Formula  Symmetry  Case  Theory  Result  experiment
Cs2BaH4  I4/mmm  -  WC  C13 6.17 GPa; C33 30.13 GPa; C44 5.23 GPa; Poisson's ratio (Hill) 0.273; polycrystalline P-wave velocity 2.731 km s⁻¹; isotropic aggregate V_S 1.526 km s⁻¹  -
low quartz (silicon(IV) oxide)  -  -  PBEsol  G_Hill 39.55 GPa; modulus of elasticity (Hill average) 81.83 GPa; energy per atom referenced to the P41212 structure 1.50 meV per atom; Poisson's ratio (Hill) 0.034; polycrystalline P-wave velocity 5.641 km s⁻¹  shear modulus = 29.47 GPa (quartz, single crystal, AT-cut plate, thickness-shear mode), Young's modulus = 95.6 GPa (single crystal, Hill average of measured single-crystal constants), Poisson's ratio = 0.077 (quartz), longitudinal speed of sound = 5900 m/s (quartz)
CdZnGeSe4  I-4  -2.4% uniaxial strain along [100]  r²SCAN  strain energy per atom 1.314 meV per atom; σ (uniaxial, tension positive) -0.653 GPa  -
In5Sn  Cmmm  -  r²SCAN  average volume per atom 26.5 Å³/atom  -
Ta2W3IrAl2  P4mm  -  rSCAN  N(E) within ~0.2 eV of E_F 0.581 states/eV per atom  -
MgZn2SeTe2  Imm2  on the lattice of CdZn2SeTe2  HSE06  calculated lowest direct bandgap 2.423 eV  -
P2SSe2  Immm  -  PBEsol  bulk modulus B 69 GPa  -
TiCu3  Fm-3m  -  PBEsol  average volume per atom 12.4 Å³/atom  -